Calculated properties

Crystal; Space group; Case; Theory; Remark; Result; experimental value
lithium scandium manganese oxide LiScMn₂O₄; P4/nmm; -; r2SCAN meta-GGA; -; largest spin moment on one atom 4.360 μB; -
AlB₇As₈; Imm2; -; r²SCAN+rVV10; -; mean electron effective mass 0.33 m_e; -
Ga₄SeS₃; P3m1; (0001) biaxial strain, ε = -0.8%; DFT-LDA; -; "energy relative to the unstrained cell 1.420 meV/atom; mean in-plane stress, positive in tension -1.164 GPa"; -
ZrHfO4; P4/mmm; at 5 GPa; DFT (PBEsol); without LO-TO splitting; highest zone-center phonon frequency 700 cm-1; -
tantalum platinum telluride TaPtTe₄; P2/m; -; optB86b-vdW; -; density of states within about 0.2 eV of the Fermi level 0.603 states/eV per atom; -
tin scandium tantalum oxide Sn₂ScTaO₆; Fm3̄m; -; LAK; -; hole mass (harmonic mean over directions) 0.453 m_e; -
full-Heusler MnRh₂Ge; -; -; DFT (PBE); -; formation energy -0.43 eV/atom; -
strontium hafnium zirconium oxide Sr₂HfZrO₆; P4/mmm; at 5 GPa; PET-OMat-S (machine-learned potential); -; volume 13.9 Å³/atom; -
CuAlCl₂Br₂; Cm; -; HSE06 hybrid DFT; -; calculated smallest direct gap 3.191 eV; CuAlCl2Br2 (alloy, P-42c): optical gap 4.39 eV (diffuse reflectance onset)
hafnium zirconium oxide Hf₃ZrO₈; Pmm2; -; DFT (PBEsol); -; "lattice constant a 3.572 Å; lattice constant b 7.142 Å; lattice constant c 5.169 Å; density 9.504 g/cm³; mean distance to the nearest neighbour 2.064 Å; shortest distance from Hf to its first shell of neighbours 2.061 Å"; -
Cs₂ClBr; P4mm; -; HSEsol; -; calculated smallest direct gap 5.455 eV; -
lead tin selenide PbSnSe₃; R3m; -; DFT-LDA; -; density of states within about 0.2 eV of the Fermi level 0.295 states/eV per atom; -
Na₂MnC₂O₆; P2₁/c; -; PBE+U; -; net magnetic moment 0.00 μB/atom; -
chromium zinc telluride CrZn₂Te₃; Imm2; -; DFT (PBE); -; formation energy -0.23 eV/atom; -
Cs₂Al₂SO₃; R3̄m; +1.5% biaxial strain parallel to (0001), zero out-of-plane strain; HSE06@PBE; -; calculated smallest direct gap 4.508 eV; -
Y3BiO4Se2; Amm2; -0.5% biaxial strain in the (010) plane; DFT (PBEsol); doubtful: the k-points may have missed a band edge, or a crossing of bands; hole mass (harmonic mean over directions) 0.762 m_e; -